Simulation summary

With HSE06, we obtain for orthorhombic Cu2SnTe3 (Imm2) (+1.6% (001) biaxial strain) (remark: doubtful) a calculated bandgap of 0.23 eV. Calculations on tetragonal Sr2CoAuP (P4/mmm) with PET-OMat-S (machine-learned potential) yield a mean atomic volume of 27.9 Å^3/atom. With HISS, we obtain for tetragonal AgTi4 (I4/mmm) (+4.5% shear deformation between [100] and [001]) (remark: without LO-TO splitting) a highest phonon wavenumber at q = 0 (without LO–TO splitting) of 283 1/cm. With optB88-vdW, we obtain for cubic PdAl2 (Fm-3m) ((001) biaxial strain, ε_∥ = +3.6%, ε_⊥ = 0) a mean density of states in a window of roughly ±0.2 eV centred on E_F of 0.413 states/eV per atom, a mean magnitude of the group velocity on the Fermi surface of 10.22 10⁵ m/s, an energy difference ΔE with respect to the unstrained lattice of 29.26 meV per atom and a half-trace of the in-plane stress tensor (compression negative) of 6.525 GPa. Calculations on hexagonal RbYS2 (P6_3/mmc) (+2.25% (10-10) biaxial strain) with WC yield a calculated bandgap of 2.22 eV. Experiment gives RbYS2 (R-3m) a band gap of 4.04 eV (doped, band edge in photoluminescence excitation). Calculations on KSbS2 (P-3m1) with HISS (remark: without LO-TO splitting) yield a highest phonon wavenumber at q = 0 (without LO–TO splitting) of 266 1/cm. With LDA, we obtain for rhombohedral Sn2AlTaO6 (R-3) (at the lattice parameters of Pb2AlTaO6) a calculated bandgap of 1.92 eV. Calculations on cubic NaMgLaAg (F-43m) with OFR2 yield an enthalpy of formation of 0.02 eV atom⁻¹. With LDA, we obtain for YAg2GaSi (Cmcm) (remark: doubtful: it includes the strain energy of another functional's geometry) an alloy formation enthalpy from the I4/mmm parent compounds YAg2Si2 and YAg2Ga2 of -7.768 meV per atom. Calculations on wolframite-type gallium tantalate ((001) biaxial strain, ε_∥ = +2.4%, ε_⊥ = 0) with PBEsol yield a lowest zone-centre optic mode frequency (negative when imaginary) of 104.3 1/cm. With BEEF-vdW, we obtain for Rb4AuBr3 (Cmmm) a mean atomic volume of 45.4 Å^3/atom. With PBEsol, we obtain for monoclinic LaYO3 (lanthanum yttrium oxide) (P2_1/m) a total (electronic + ionic) dielectric constant of 12.7. As measured, LaYO3 (Pnma) has a static permittivity of 29 (film, La2O3 and Y2O3 combined 1:1). With r²SCAN, we obtain for Li2Zn2AsP (Cm) a minimum first-shell coordination distance d_min of Zn of 2.422 Å and a largest Zn–ligand distance in the first coordination shell of 3.063 Å. With LDA, we obtain for L21 TaCo2Al (-2.25% (001) biaxial strain) (remark: doubtful) an energy difference ΔE with respect to the unstrained lattice of 2.500 meV per atom and a half-trace of the in-plane stress tensor (compression negative) of -1.846 GPa. Calculations on ZrWSe4 (P2/m) (on the lattice of ZrTiSe4) with LDA yield a calculated bandgap of 0.00 eV. With AM05, we obtain for tetragonal Pt4Rh6LiAu (I4/mmm) (remark: doubtful: it includes the strain energy of another functional's geometry) an enthalpy of formation of -0.01 eV atom⁻¹. With PBEsol, we obtain for Ti2NbSi2 (P4/mbm) (-3% uniaxial strain along [110]) a lowest zone-centre optic mode frequency (negative when imaginary) of 117.3 1/cm. With r²SCAN, we obtain for triclinic Rb2Sb2STe2Se (P1) an enthalpy of formation of -0.71 eV atom⁻¹. Calculations on L12 Ni3Fe (Pm-3m) with EAM (force field) yield a mean atomic volume of 11.1 Å^3/atom. In the lab, it shows a volume of 11.14 Å³/atom (diffraction). Calculations on tetragonal Ti2FeIr2PdAl2 (P-4m2) with r²SCAN yield a calculated bandgap of 0.00 eV. With r²SCAN+rVV10, we obtain for orthorhombic MnPt5 (Cmmm) a mean density of states in a window of roughly ±0.2 eV centred on E_F of 0.775 states/eV per atom, a spin polarization near the Fermi level of 21.45 % and a highest spin moment of any atom of 4.161 Bohr magnetons. Calculations on cubic PdSn2 (Fm-3m) (+3% axial strain along [001] at fixed cross-section) with HSE06 yield a mean density of states in a window of roughly ±0.2 eV centred on E_F of 0.341 states/eV per atom, a mean magnitude of the group velocity on the Fermi surface of 11.30 10⁵ m/s, an energy difference ΔE with respect to the unstrained lattice of 5.926 meV per atom and a uniaxial stress (+ tensile, − compressive) of 3.053 GPa. Calculations on Lu2Sc2S3O4 (Amm2) with PBEsol yield an effective mass of electrons of 0.32 m₀. With PBEsol, we obtain for rhombohedral In4AlN5 (R3m) ([1-100] axis strained uniaxially by -3%) an energy difference ΔE with respect to the unstrained lattice of 6.318 meV per atom and a uniaxial stress (+ tensile, − compressive) of -4.506 GPa. With PBEsol, we obtain for orthorhombic In2AlBP4 (Amm2) a lowest zone-centre optic mode frequency (negative when imaginary) of 53.24 1/cm. With PBEsol, we obtain for orthorhombic La2PtGe (Amm2) an enthalpy of formation of -0.97 eV atom⁻¹. With HSE06, we obtain for Ca4Al6O13 (I-43m) a calculated min. direct gap of 5.561 eV. Calculations on Hf2PdAl3 (R-3m) with MACE-MPA-0 (machine-learned potential) yield an incompressibility of 136 GPa. Calculations on tetragonal CsRbMg2P2 (P4mm) with PET-OMAD-S (machine-learned potential) yield an enthalpy of formation of -0.64 eV atom⁻¹. Calculations on hexagonal KAgF2 (P6_3/mmc) with PBEsol yield an enthalpy of formation of -1.76 eV atom⁻¹. With PBEsol, we obtain for tetragonal MgTe (magnesium telluride) (P4_2/mnm) a mean atomic volume of 34.9 Å^3/atom. In experiments on MgTe (P63mc), the volume is 32.42 Å³/atom (diffraction). With PBEsol, we obtain for orthorhombic Sr2Pt2Cd (Immm) an enthalpy of formation of -0.70 eV atom⁻¹.